Computed values

Within DFT (r2SCAN), wolframite-type NbGaO4 is found to have a volume of 10.6 Å³ per atom. In the lab, NbGaO4 (C2) shows a volume of 12.59 Å³/atom (diffraction).
Within r2SCAN+SOC, ZnCsAs in No. 187 is found to have an electron effective mass of 0.09 electron masses.